Calculated properties

When orthorhombic Bi₂SiO₅ (Cmc2₁, no. 36) is calculated with HSE06, on the structure from r2SCAN+rVV10, of the electrons alone, at long wavelengths, the HSE06 refractive index is 2.104 and the HSE06-calculated refractive-index anisotropy Δn is 0.135.
We ran HSE06, on the structure from r2SCANh, of the electrons alone, at long wavelengths on Y₃Ga₅O₁₂ garnet and found that its HSE06 refractive index is 1.910 and its HSE06-calculated refractive-index anisotropy Δn is 0.000. When it is measured, the refractive index is 1.931 (at 696.1 nm, minimum deviation).
When Ti2VO5 (C2/c) is calculated with HSE06, on the structure from r2SCAN+U, of the electrons alone, at long wavelengths, the HSE06 refractive index is 2.890 and the HSE06-calculated refractive-index anisotropy Δn is 0.713.
When MnWO₄ (P2/c, no. 13) is calculated with HSE06, on the structure from r2SCAN+U, of the electrons alone, at long wavelengths, the HSE06 refractive index is 2.171 and the HSE06-calculated refractive-index anisotropy Δn is 0.144. In the lab, it shows a refractive index of 2.22 (huebnerite, at 589 nm) and a size of the birefringence of 0.13 (hübnerite, single crystal, at 589 nm).
We ran HSE06, on the structure from r2SCANh, of the electrons alone, at long wavelengths on AlTa₂O₆ (Cmmm, no. 65) and found that its HSE06 refractive index is 2.315 and its HSE06-calculated refractive-index anisotropy Δn is 0.424.
We ran HSE06, on the structure from r2SCAN+U, of the electrons alone, at long wavelengths on ScV₂O₆ (P1̄, no. 2) and found that its HSE06 refractive index is 2.324 and its HSE06-calculated refractive-index anisotropy Δn is 0.346.
We ran HSE06, on the structure from r2SCAN, of the electrons alone, at long wavelengths on Ca3Al2Si3O12 (Ia-3d) and found that its HSE06 refractive index is 1.726 and its HSE06-calculated refractive-index anisotropy Δn is 0.000. Measurements on it find a refractive index of 1.74 (grossular garnet, at 589 nm, approximate).
We ran HSE06, on the structure from r2SCAN, of the electrons alone, at long wavelengths on ferroelectric LiNbO₃ and found that its HSE06 refractive index is 2.139 and its HSE06-calculated refractive-index anisotropy Δn is 0.062. As measured, it has a refractive index of 2.29 (at 633 nm, zero field) and a size of the birefringence of 0.09 (single crystal, at 589 nm).